[LDA] C2 Mo3 N2 Ti1 (No. 164), (112̄0) slab, t_film = 5.7 Å: work function = 4.2 eV
[r²SCAN+SOC] TaWSi4 (Cmmm), (010) surface, 4.0 Å film: work function = 4.5 eV
[PBE] Ce1 Fe1 Ni1 Si1 (No. 63), (001) slab, t_film = 6.0 Å (remark: doubtful): work function = 3.8 eV
[PBE] Bi2Sb2Se3Te3, neutral Sb vacancy (next to 1 Se and 5 Te) in a sheet, 20-atom cell (remark: doubtful): work function = 5.6 eV
[PBEsol] delafossite CuRhO₂ (No. 166), (112̄0) slab, t_film = 4.6 Å: work function = 4.7 eV
[LDA] C (No. 166), nanosheet, 3L: work function = 4.7 eV; vs observed: C (graphene, P63/mmc): work function 4.6 eV (monolayer)
[PBE+rVV10L] TiSi (Cmmm), (010) surface, 10.3 Å film: work function = 3.8 eV
[r²SCAN] ReSTe (F-43m), (001) surface, 15.0 Å film: work function = 4.8 eV
[PBE] C54 TiSi₂, (001) slab, t_film = 8.6 Å: work function = 3.7 eV; vs observed: TiSi2 (Fddd): work function 3.95 eV
[PBE] fcc Ag, (001) slab, t_film = 12.2 Å: work function = 4.3 eV; vs observed: work function 4.64 eV (fcc, single crystal, (001) face)
[PBE+D3(BJ)] HfTiS2Se2 (Pm), sheet, 1 layer: work function = 5.4 eV
[rVV10] rock-salt ScC (No. 225), (001) slab, t_film = 18.5 Å: work function = 4.5 eV